First-principles data

TASK run on Tl3AsO4 (P63, No. 173) finished: calculated band gap = 4.49 eV
HSE06 run on Zr2Fe3Si (P63/mmc, No. 194) finished: calculated band gap = 0.00 eV
HISS run on Sr2Pt2Sn (100) surface (C2/c, No. 15), film thickness 9.8 Å finished: calculated band gap = 0.00 eV
HSE06 run on FrK2CrO4 (100) surface (I-42m, No. 121), film thickness 15.9 Å finished: calculated band gap = 2.04 eV
r2SCAN+rVV10 run on 3R-WS2 (R3m, No. 160), free-standing 2D crystal, layer number N = 1 finished: calculated band gap = 1.97 eV [measured: WS2 (R3m): optical gap = 2.0 eV (nanostructure, 1 layer, 295 K, photoluminescence)]
BEEF-vdW run on VFe2Pt3, (110) surface slab, approximately 8 Å in thickness, {110}-oriented in the parent tetragonal frame, osmium in place of the outermost iron finished: calculated band gap = 0.00 eV
MS-B86bl run on Ga2Al3As3Sb2 (100) surface (Imm2, No. 44), film thickness 8.3 Å finished: calculated band gap = 0.87 eV
HSE06 run on V2GeO6 (100) surface (C2/m, No. 12), film thickness 6.9 Å (remark: doubtful) finished: calculated band gap = 2.03 eV